formula  space group  system  functional  V/N [Å³ per atom]  observed
CSe2  Pbcn  at 3 GPa  r2SCAN+D3(BJ)  23.6  -
hafnium digermanide (HfGe2)  No. 63  -1% strain applied along the [001] axis  CHGNet 0.3.0 (machine-learned potential)  18.1  unstrained HfGe2 (Cmcm): volume = 18.03 Å³/atom (diffraction)